Calculated properties

Compound & Space group & Functional & Result & expt. \\
\hline
AuRbSe & Cmcm, no. 63 & r2SCAN+D3(BJ) & highest zone-centre vibration of the computed cell 234.2 cm⁻¹ & - \\
Br5ClHg4I2 & Fmm2, no. 42 & r2SCAN+D3(BJ) & highest zone-centre vibration of the computed cell 228.2 cm⁻¹ & - \\
lithium chromite & P2/c, no. 13 & PBEsol & highest zone-centre vibration of the computed cell 630.5 cm⁻¹; largest spin moment on one atom 2.313 μB & LiCrO2 (R-3m): ordered moment 2.68 μB (for Cr, neutron diffraction) \\
diantimony tritelluride & Cm, no. 8 & rVV10 & highest zone-centre vibration of the computed cell 158.8 cm⁻¹ & - \\